First-principles data

At the HSE level, RbK5P2 [P3m1] (+0.75% biaxial strain in the (0001) plane) shows a theoretical energy band gap of 0.72 eV.
According to GGA-PBEsol, Si₃CSn₂ [Imm2, orthorhombic] has a N(E) within ~0.4 eV of E_F of 0.252 states/eV per atom and a highest zone-center phonon frequency of the computed cell of 494.1 cm-1.
At the r²SCAN level, BaGe2 [I41/amd] (on the lattice of BaSi2) (remark: doubtful) shows an intraband plasma frequency ω_p (isotropic average) of 2.933 eV, an in-plane Drude plasma frequency of 3.187 eV and a bare c-axis plasma frequency ω_p,c of 2.344 eV.
According to LDA, CuHf₃N₄ [Pm-3m, cubic] has a V/N of 10.8 Å3/atom.
At the HSE level, TiRhCu [I4mm] shows a theoretical energy band gap of 0.00 eV.
At the r²SCAN level, V₂TiSiC₄ [P3m1, trigonal] (uniaxially strained by +1.5% along [0001]) (remark: without LO-TO splitting) shows a highest-frequency Γ mode without LO–TO splitting of 730 cm-1.
According to r2SCAN-L, La2FeZnO6 [R-3] (at 15 GPa) has a maximum spin magnetic moment on a single atom of 1.662 μ_B.
According to AM05, VIrGa [I4mm] has a V/N of 13.5 Å3/atom.
At the r²SCAN level, ScNiGa5 [P4/mmm] shows a heat of formation of -0.47 eV per atom.
At the r2SCAN+D3(BJ) level, chalcostibite CuSbS₂ [Pnma, orthorhombic] shows a theoretical minimum direct energy gap of 1.072 eV. Experimentally, it has a smallest direct gap of 1.41 eV (orthorhombic chalcostibite, powder, UV-VIS-NIR diffuse reflectance).
At the vdW-DF-cx level, Pt2Se3Te [P3m1] shows a V/N of 21.0 Å3/atom.
At the r²SCAN level, monoclinic Cu₂GeS₃ [Cc, monoclinic] (uniaxially strained by +1.6% along [001]) shows an energy relative to the unstrained structure of 1.383 meV/atom and an axial stress under uniaxial loading (tensile positive) of 1.520 GPa.
According to MACE-MPA-0 (machine-learned potential), Ca₄MnFeN₄ [Cm, monoclinic] (remark: not the ground state) has a polycrystalline shear modulus in the Voigt-Reuss-Hill approximation of 41.73 GPa, a Hill Young's modulus E_H of 105.2 GPa, a highest zone-center phonon frequency of the computed cell of 592.7 cm-1, a Ca₂FeN₂–Ca₂MnN₂ mixing energy (C2/m endmembers as reference) of -6.469 meV/atom, a Poisson's ratio (Hill) of 0.261 and a polycrystalline P-wave velocity of 6.048 km/s.
At the HSE level, RuAu [Fddd, orthorhombic] shows a theoretical energy band gap of 0.00 eV.
At the PET-OMAD-S (machine-learned potential) level, AgCuAl₄ [P3m1, trigonal] shows a lowest optical-branch frequency at the BZ center (negative for an imaginary mode) of 51.37 cm-1.
According to r²SCAN, Ni₅Cu [P4/mmm, tetragonal] (at the lattice parameters of Ni₅Ag) (remark: without LO-TO splitting) has a highest-frequency Γ mode without LO–TO splitting of 247 cm-1.
At the r²SCAN level, BaZrN₂ [P4/nmm, tetragonal] (external pressure of 8 GPa) shows a volume change of -6.353 %.
According to mBEEF, Mg₂Ni₃In [R-3m, rhombohedral] has a N(E) within ~0.2 eV of E_F of 0.590 states/eV per atom.
At the MACE-MPA-0 (machine-learned potential) level, Ca₂MgSnN [P4/mmm, tetragonal] shows a bulk modulus K of 50 GPa.
According to HISS, WRuNi₂ [I4/mmm, tetragonal] has a theoretical energy band gap of 0.00 eV.
According to r²SCAN, Mg₄SO₃ [Amm2, orthorhombic] has a heat of formation of -2.41 eV per atom.
According to BEEF-vdW, Au₂Br₃Cl [Pm, monoclinic] (remark: doubtful: it relaxed to a cell whose proportions differ from the given one's by over 8%) has a heat of formation of -0.28 eV per atom.
According to PET-OMat-S (machine-learned potential), ZnCdSb₄ [Pc, monoclinic] has a V/N of 34.9 Å3/atom.
At the r²SCAN level, FrScSe₂ [R-3m, rhombohedral] shows a heat of formation of -1.79 eV per atom.
According to r2SCAN+D3(BJ), BiIn₂SbTe₆ [Cm, monoclinic] has a heat of formation of -0.29 eV per atom.
At the r2SCAN+D4 level, KNa2H3 [Immm] shows a ⟨ε_∞⟩ of 2.728 and a zero-frequency electronic refractive index (directional average) of 1.652.
At the HISS level, Ge₄SSeTe₂ [R3m, rhombohedral] (external pressure of 6 GPa) shows a V/N of 22.0 Å3/atom.
According to HSEsol, Zr₂VMn [R-3m, rhombohedral] (remark: doubtful: the run may have ended in a false, metastable or unconverged electronic or spin state) has a total magnetic moment per atom of 0.00 μ_B/atom.
According to WC, MgScNO [P4/mmm, tetragonal] (external pressure of 5 GPa) has a V/N of 10.3 Å3/atom.
According to GGA-PBEsol, GaBNP [P3m1] (-2.4% biaxial strain in the (0001) plane) has a cell parameter a of 3.102 Å, a c lattice constant of 5.380 Å, a crystal density of 4.647 g/cm³, an average nearest-neighbour interatomic distance of 1.754 Å, a distance from nitrogen to the closest atom in its first coordination shell of 1.572 Å and a d_max from N to its first coordination shell of 1.572 Å.
According to PBE0, KNaLi2Be4P4 [C2/m] has a theoretical energy band gap of 2.65 eV.
At the HSE level, GaSc₂AlN₄ [Cm, monoclinic] shows a highest zone-center phonon frequency of the computed cell of 719.1 cm-1 and a GaAl₃N₄–GaSc₃N₄ mixing energy (C2/m endmembers as reference) of 57.05 meV/atom.